First-principles data

Task: estimate the N12 result for Ti3Sn (P4/mmm).
Answer: volume 17.4 A^3/atom

Task: estimate the vdW-DF2 result for Si (Ia-3) (-1.6% biaxial strain in the (001) plane).
Answer: volume 19.3 A^3/atom
Measurements on unstrained Si (Ia-3) find a volume of 18.26 Å³/atom (diffraction).

Q: What does WC give for Rb3ClBr2 (P-3m1)?
A: The volume is 38.6 A^3/atom.

Q: What does r2SCAN meta-GGA give for ScZnRhO4 (Imma) (under biaxial strain of +0.75% in the (100) plane)?
A: The volume is 11.4 A^3/atom.

Task: estimate the r2SCANh result for V3GaO8 (Cm) (-3.6% axial strain in the [010] direction).
Answer: volume 11.3 A^3/atom

Q: What does DFT (PBEsol) give for Pd2Ni4ZnCd5 (I4/mmm) (at 1.5 gigapascals)?
A: The volume is 14.5 A^3/atom.

Q: What does HSE06+D3(BJ) give for Sb2Sc2SeS3Te2 (Cm)?
A: The volume is 24.8 A^3/atom.

Task: estimate the MS2 result for Zr2MoC2N (P-3m1).
Answer: volume 11.7 A^3/atom

Q: What does PET-OMat-S (machine-learned potential) give for SnGe2Si5 (Pmm2) (-1.2% biaxial strain in the (100) plane)?
A: The volume is 22.5 A^3/atom.

Task: estimate the optPBE-vdW result for AgSn (P21/m).
Answer: volume 23.1 A^3/atom

Q: What does TM give for SrCl2 (Pnma)?
A: The volume is 29.3 A^3/atom.
Experimentally, SrCl2 (Fm-3m) has a volume of 28.23 Å³/atom (diffraction).

Task: estimate the r2SCAN+rVV10 result for Li2SrSe2 (P-3m1).
Answer: volume 22.9 A^3/atom

Task: estimate the HSE06 hybrid DFT result for W3Pt (P2/m).
Answer: volume 15.7 A^3/atom

Task: estimate the WC result for Ti2Nb (I4/mmm).
Answer: volume 16.9 A^3/atom

Task: estimate the PET-OMat-S (machine-learned potential) result for Hg3SSeTe (Imm2).
Answer: volume 31.4 A^3/atom

Q: What does PET-OMAD-S (machine-learned potential) give for Mg4ZnO5 (R-3m) (under biaxial strain of +0.8% in the (0001) plane)?
A: The volume is 9.6 A^3/atom.

Q: What does DFT (PBEsol) give for In2GaTe3 (P-3m1) (under biaxial strain of +1% in the (0001) plane)?
A: The volume is 27.8 A^3/atom.

Q: What does HSE06 hybrid DFT give for Hg3BeSeTe3 (Pmm2)?
A: The volume is 30.2 A^3/atom.

Q: What does DFT (PBEsol) give for Nb10CoRh (C2/m)?
A: The volume is 16.5 A^3/atom.

Task: estimate the GFN1-xTB (tight binding) result for Ge2SiC (P-4m2).
Answer: volume 18.0 A^3/atom

Q: What does HSE06 hybrid DFT give for Ge5C (P2_1)?
A: The volume is 17.0 A^3/atom.

Task: estimate the SevenNet-l3i5 (machine-learned potential) result for Hf2ZrAlC4 (Pmmm).
Answer: volume 12.3 A^3/atom

Q: What does HSE06+D3(BJ) give for WSeTe (C2/m) (-3% biaxial strain in the (100) plane)?
A: The volume is 21.1 A^3/atom.

Task: estimate the HSE12 result for In3Ga3Sb2As2P2 (Cm).
Answer: volume 26.4 A^3/atom